DFT results

Compound & Space group & Theory & Result & observed \\
\hline
Nb3PS3 & P63/m & r²SCAN & atomic volume 19.6 Å3/atom & - \\
silver(I) hexafluoroantimonate & No. 148 & r2SCAN+rVV10 & atomic volume 12.8 Å3/atom & AgSbF6 (Ia-3): volume = 14.70 Å³/atom (diffraction) \\
U2O4BrCl3 & No. 12 & r2SCAN+U & atomic volume 36.4 Å3/atom & - \\
CsCl-type ScPt & - & GGA-PBE & modulus of rigidity 41 GPa; Young's modulus E 112 GPa & - \\